First-principles data

formula, space group, case, measured, method, remark, result
PdCo2PtGe2, P3m1, -, -, PBEsol, -, energy of formation -0.24 eV/atom
rhombohedral Ga4Al3As7, R3, external pressure of 6 GPa, -, LDA, doubtful: the result may owe much to the strain of another method's geometry, calculated band gap 1.25 eV
PdAuCu3, C2/c, -, -, PBEsol, -, lowest optical phonon at the zone centre (negative if imaginary) 40.02 cm⁻¹
hexagonal InBi (indium bismuthide), P-6m2, "ε_[0001] = -1%, uniaxial", unstrained InBi (P4/nmm): volume = 29.88 Å³/atom (diffraction), PBEsol, -, volume 28.5 Å³/atom
cubic CdScPdNi, F-43m, -, -, PBEsol, -, bulk modulus 130 GPa
hexagonal TiCo3B2, P6/mmm, -, -, PET-OMat-S (machine-learned potential), -, elastic constant C44 173.8 GPa; Poisson's ratio (Hill average) 0.264; longitudinal speed of sound in a polycrystal 7.924 km/s; transverse speed of sound in a polycrystal 4.490 km/s; elastic Debye temperature 695.3 K
monoclinic CuGaOS, P2_1/c, -, -, r²SCAN, doubtful, hole mass (harmonic mean over directions) 0.696 m_e
tetragonal NbWPt6, P4/mmm, -, -, MACE-MPA-0 (machine-learned potential), -, elastic constant C44 94.46 GPa; Poisson's ratio (Hill average) 0.352; longitudinal speed of sound in a polycrystal 4.419 km/s; transverse speed of sound in a polycrystal 2.111 km/s; elastic Debye temperature 281.0 K
orthorhombic WSi2 (tungsten disilicide), Pnma, +0.8% (001) biaxial strain, unstrained WSi2 (I4/mmm): volume = 13.48 Å³/atom (diffraction), HSE06, -, volume 14.2 Å³/atom
orthorhombic ScFeC2, Amm2, -, -, PBEsol, -, energy of formation -0.36 eV/atom
trigonal Nb6C5As, P-31m, -, -, SevenNet-0 (machine-learned potential), -, volume 12.6 Å³/atom
rhombohedral Hf2In2C, R-3m, -, -, r²SCAN+SOC, -, volume 19.4 Å³/atom
trigonal Nb2MoSe4Te2, P3m1, "ε_[1-100] = -1%, uniaxial", -, OFR2, -, density of states within about 0.2 eV of the Fermi level 0.790 states/eV per atom
rhombohedral Ga2B2P3Sb, R3m, +1.5% (0001) biaxial strain, -, TASK, -, calculated band gap 0.74 eV
Ni6NAsBi2, Fm-3m, -, -, PBEsol, -, volume 14.3 Å³/atom
monoclinic Hg2SiGe2, Cm, -, -, WC, doubtful: it includes the strain energy of another functional's geometry, energy of formation 0.14 eV/atom